Computed values

According to PET-OMat-S (machine-learned potential), Co2Ni3Cu2 [I4mm, no. 107] has a shear modulus (Hill average) of 80.57 GPa, a Young's modulus (Hill average) of 210.1 GPa, an elastic constant C11 of 321.6 GPa, an elastic constant C12 of 73.52 GPa, an elastic constant C13 of 143.4 GPa and an elastic constant C33 of 240.4 GPa.
At the DFT (PBEsol) level, V4Mo3 [R-3m, no. 166] shows a bulk modulus of 233 GPa.
At the r2SCAN meta-GGA level, stannite Cu2CdSnTe4 shows a lattice constant a of 6.255 Å and a lattice constant c of 12.37 Å. As measured, it has a = 6.2 Å.
According to r2SCAN meta-GGA, YIrSi3 [I4mm, no. 107] has a density of states within about 0.4 eV of the Fermi level of 0.266 states/eV per atom.